DFT results

Cu₂TiTe₃ (C222, No. 21) was studied in r2SCAN+rVV10, where its magnetization M equals 0.00 μB per atom. Within HSE06 with independent particles, Li₂CoFeO₄ (R3̄m, No. 166) (wavelength: 193) is found to have an α at 193 nm based on the HSE06 electronic structure of 63.77 per μm, an independent-particle optical dielectric constant from the HSE06 band structure of 4.45 and an Abbe number from the HSE06 band structure of 18.8. AgAlGe₂As₄ (I4̄, No. 82) was studied in r2SCAN, where its heat of formation equals -0.13 eV/atom. Within r2SCAN, a K₆Mg₃As₄S₁₂(100) slab (I4̄3d, No. 220) (remark: perhaps lowered by a distortion) is found to have a surface energy per unit area of 0.25 J/m². NdNi₂Si₂ (I4/mmm, No. 139) was studied in PBEsol, where its heat of formation equals -0.87 eV/atom. Within r2SCAN, Al2SiB2 (Pnma) is found to have a volume per atom of 12.4 Å3/atom. Within r2SCAN, a Sn₆SiO₈(111) slab (F4̄3m, No. 216) is found to have a surface energy per unit area of 0.49 J/m². Ca₃AlO (Pm3̄m, No. 221) was studied in r2SCAN, where its volume per atom equals 22.4 Å3/atom. Within HSE06, BaSrMg₂Zn₂P₄ (P2₁/m, No. 11) is found to have a theoretical band gap of 1.48 eV. Within HSE06, Tl₂(HF₂)F (Immm, No. 71) is found to have a theoretical band gap of 4.29 eV. Within HSE06, SnF4 (I4/mmm) is found to have a theoretical smallest valence-to-conduction band separation at the same k-point of 5.62 eV and a theoretical E_gap with SO coupling of 5.42 eV. Li₄(O₂)F₂ (P6₃/mmc, No. 194) was studied in rev-vdW-DF2, where its magnetization M equals 0.00 μB per atom. Rh₂Ga₉ (I4/m, No. 87) was studied in r2SCAN, where its volumetric mass density equals 7.27 g/cm3, its energy above the lowest-energy combination of other phases equals 94 meV atom⁻¹, its cohesive energy equals 3.56 eV/atom and its total density of states (TDOS) at EF equals 0.37 per eV per atom. Within HSE06, ScHS (P42mc) is found to have a theoretical band gap of 2.43 eV. IrSiSe₃ (P3̄1m, No. 162) was studied in DD-r2SCANH with spin-orbit coupling, where its theoretical band gap equals 1.66 eV. Within r2SCAN, AlN (P6₃mc, No. 186) (remark: without LO-TO splitting) is found to have an ω_max(Γ) of 831 cm⁻¹. As measured, AlN (F-43m) has a highest zone-centre phonon of 646 cm⁻¹ (film, infrared spectroscopic ellipsometry). Within r2SCAN, Na2TiF6 (R3) is found to have a volume per atom of 14.4 Å3/atom. As measured, Na2TiF6 (P-3m1) has a volume of 13.93 Å³/atom (diffraction). Within r2SCAN+U, BaMoO₂F (P4/mmm, No. 123) is found to have a volumetric mass density of 6.45 g/cm3 and an energy above the lowest-energy combination of other phases of 179 meV atom⁻¹. Within r2SCAN, Reuss's bound at 300 K, WRe₈C (Pmn2₁, No. 31) is found to have a BR (300 K, r2SCAN) of 374.5 GPa. Within HSE06, Co₂Al₄O₉ (P3̄c1, No. 165) (temperature: 300) is found to have a phonon thermal conductivity along c at 300 K from Boltzmann transport calculations with the HSE06 hybrid functional of 35.31 W/m·K. Within r2SCAN+D4, WSeS (P6̄m2, No. 187) (temperature: 300) is found to have a r2SCAN BTE lattice thermal conductivity along c at 300 K of 1.15 W/m·K. Within r2SCAN, LiMn₃Ge₂Te₆ (R3̄m, No. 166) is found to have a shear modulus of 24 GPa and a modulus of elasticity of 60 GPa. Within r2SCAN, CsPt₄HgAs (Cmmm, No. 65) is found to have a volumetric mass density of 12.23 g/cm3, an energy above the lowest-energy combination of other phases of 75 meV atom⁻¹, a cohesive energy of 4.08 eV/atom and a total density of states (TDOS) at EF of 0.74 per eV per atom. Within r2SCAN, delafossite AgAlO₂ (R3̄m, No. 166) is found to have a K0 of 175 GPa.